Calculated properties

silicon carbide (space group #25) by PBE => DOS near E_F (about ±0.2 eV) 0.169 states/eV per atom
CoMo3 (space group #123) by vdW-DF-C09 => formation energy 0.17 eV/atom
In3As2Sb (space group #1) by LDA => volume per atom 29.6 A^3/atom
WRb2Cl6 (space group #225), at the lattice parameters of Rb2WBr6 by PET-OMat-S (machine-learned potential) => arithmetic mean of the Voigt and Reuss shear moduli 1.85 GPa, Young's modulus (Voigt–Reuss–Hill average) 4.84 GPa, elastic tensor component C11 7.12 GPa, elastic tensor component C12 2.74 GPa, elastic tensor component C44 1.65 GPa, Poisson's ratio ν_H in the Hill approximation 0.308
TiHfSr2O6 (space group #123), +3% isotropic strain within the (110) plane by PET-OMAD-S (machine-learned potential) => volume per atom 13.3 A^3/atom
MoW2Si6 (space group #21), uniaxial strain ∥ [100]: +1.6% by PBE => first-shell Si bond distance (max.) 2.725 angstrom, mean transverse normal strain -0.293 %
alumina (space group #148), uniaxial strain ∥ [0001]: -1% by PBEsol => static ε_r 9.3; vs lab value: unstrained Al2O3 (α, corundum, R-3c): static permittivity = 9.5 (at 1 MHz)
Zn3MgO4 (space group #38), uniaxial strain ∥ [010]: -1.2% by HSE06@PBE => theoretical band gap 2.98 eV; vs lab value: Mg0.25Zn0.75O (alloy, wurtzite, P63mc): band gap = 3.8 eV (film, 300 K, optical absorption)